Ti3MoAl2 (P4/mmm), 8 GPa | DFT-PBEsol | volume 15 Å³/atom
Nb4Co3Ni3Ga2 (Pm) | DFT (r2SCAN) | volume 13 Å³/atom
Hf3SiC (Cmcm), -0.8% biaxial strain in the (001) plane | DFT-PBEsol | volume 16 Å³/atom
Cu2Ag7 (P-31m) | DFT-PBEsol | volume 16 Å³/atom
In3As2Sb (P-3m1), -2.4% uniaxial strain along [0001] | DFT-PBEsol | volume 24 Å³/atom
GaAl2N2As (P3m1) | DFT-PBEsol | volume 14 Å³/atom
C15H15N3O2 (P-1), at 2 GPa | rVV10 | volume 8 Å³/atom [experiment: C15H15N3O2 (P-1) at ambient pressure: volume 9.46 Å³/atom (120 K, diffraction)]
Y2TaN3O (Immm) | r2SCAN+D3(BJ) | volume 13 Å³/atom
palladium(II) sulfide (P63/mmc), biaxial ε_∥ = +2%, (0001) plane | MACE-MPA-0 (machine-learned potential) | volume 17 Å³/atom [experiment: unstrained PdS (P42/m): volume 17.07 Å³/atom (diffraction)]
chalcopyrite copper aluminium diselenide, biaxial ε_∥ = -1.5%, (100) plane | DFT (r2SCAN) | volume 21 Å³/atom [experiment: unstrained CuAlSe2 (I-42d): volume 21.54 Å³/atom (diffraction)]
L12-ordered AgCu3 | rev-vdW-DF2 | volume 13 Å³/atom
MgLaYO4 (Aem2) | DFT-PBEsol | volume 13 Å³/atom
MoTiCSi (R3m) | DFT-PBEsol | volume 13 Å³/atom
K2Sn2O5 (C2/m) | DFT (r2SCAN) | volume 18 Å³/atom
Mg2PN3 (Cmc21), under uniaxial strain of -1.2% in the [010] direction | PET-OMAD-S (machine-learned potential) | volume 11 Å³/atom [experiment: unstrained Mg2PN3 (Cmc21): volume 10.87 Å³/atom (diffraction)]
Sn3Si3N8 (C2) | PET-MAD-S 1.6+D3(BJ) (machine-learned potential) | volume 12 Å³/atom
Nb2MoWPt2Al10 (Fmm2) | DFT-PBEsol | volume 15 Å³/atom
gold monoiodide (Cmcm) | PET-OMat-S+D3(BJ) (machine-learned potential) | volume 33 Å³/atom [experiment: AuI (P42/ncm): volume 32.48 Å³/atom (diffraction)]
cotunnite-type lead(II) bromide (Pnma) | hybrid DFT (HSE06) | volume 33 Å³/atom [experiment: volume 30.32 Å³/atom (diffraction)]
In2GaAs3 (C2/m) | PET-OMat-S (machine-learned potential) | volume 23 Å³/atom
KLaAs (Imm2), 4 GPa | DFT (r2SCAN) | volume 29 Å³/atom
SnGe8Si3 (P3m1) | MACE-MPA-0 (machine-learned potential) | volume 24 Å³/atom
Ti3Nb2Cr2 (C2/m) | DFT-PBEsol | volume 15 Å³/atom
NbNO2F6 (C2/m), 1.5 GPa | PET-OMAD-S+D3(BJ) (machine-learned potential) | volume 13 Å³/atom